Computed values

r²SCAN gives Li2CdGeSe4 [I-42m] a formation energy from the elements of -0.76 eV/atom. HISS gives MgTi2Cr [P4/mmm] a calculated band gap of 0.00 eV. PET-OMAD-S (machine-learned potential) predicts that zircon-type BiVO4 (+1.5% (001) biaxial strain) (remark: without LO-TO splitting) has a highest phonon wavenumber at q = 0 (without LO–TO splitting) of 836 cm-1. In experiments on unstrained BiVO4 (I41/amd), the highest zone-centre phonon is 858 cm⁻¹ (Raman). HSE06 predicts that AlLaPt [P4/nmm] (remark: doubtful: it includes the strain energy of another functional's geometry) has a formation energy from the elements of -1.14 eV/atom. PBEsol predicts that TiIrGe [F-43m] has an average DOS within approximately ±0.2 eV of the Fermi level of 1.509 states/eV per atom, a mean Fermi velocity ⟨vF⟩ of 2.223 10⁵ m/s, a Hill-averaged shear modulus GH of 43.16 GPa, a VRH Young's modulus of 119.7 GPa, a second-order elastic constant C11 of 226.7 GPa and a second-order elastic constant C12 of 151.3 GPa. PBEsol predicts that MgPb4Te3SSe [Cm] has a K0 of 48 GPa. r²SCAN predicts that InPO4 [I4_1/amd] has a mh* (harmonic average over directions) of 4.301 m₀, a Hill-averaged shear modulus GH of 68.37 GPa, a VRH Young's modulus of 180.0 GPa, a second-order elastic constant C11 of 263.2 GPa and a second-order elastic constant C12 of 44.18 GPa. SevenNet-0 (machine-learned potential) predicts that Lu5In [P4/mmm] has a lowest Γ-point phonon frequency excluding acoustic modes (imaginary reported as negative) of 26.52 cm-1. MACE-MPA-0 (machine-learned potential) predicts that Ba5Bi2OS [P4/mmm] has a second-order elastic constant C44 of 16.24 GPa, a Hill-averaged Poisson ratio of 0.251, a speed of sound (longitudinal, polycrystalline) of 3.102 km/s, a S-wave velocity of the polycrystalline material of 1.789 km/s and a Debye temperature ΘD from the average sound velocity of 175.1 K. r²SCAN gives Ba2Au2Sn [Immm] a formation energy from the elements of -0.80 eV/atom. PBEsol gives CuGeAsSe [R3m] a formation energy from the elements of -0.13 eV/atom. HSE06 gives BiOF [R-3m] an average volume per atom of 15.6 A^3/atom. In the lab, BiOF (P4/nmm) shows a volume of 14.57 Å³/atom (diffraction). r²SCAN predicts that Ag3GeS4 [I-42m] has a formation energy from the elements of -0.25 eV/atom. r2SCAN+rVV10 gives Ni3AgN [Pm-3m] (+3% biaxial strain in the (001) plane) an average DOS within approximately ±0.2 eV of the Fermi level of 0.712 states/eV per atom, a spin polarization P close to the Fermi level of -54.27 % and a highest spin moment of any atom of 0.450 μB. r²SCAN gives TiTaWMo [Pm] an intrinsic resistivity at 300 K of 17.9 uOhm cm. rVV10 gives LaSBr [P4/nmm] (remark: without LO-TO splitting) a highest phonon wavenumber at q = 0 (without LO–TO splitting) of 253 cm-1.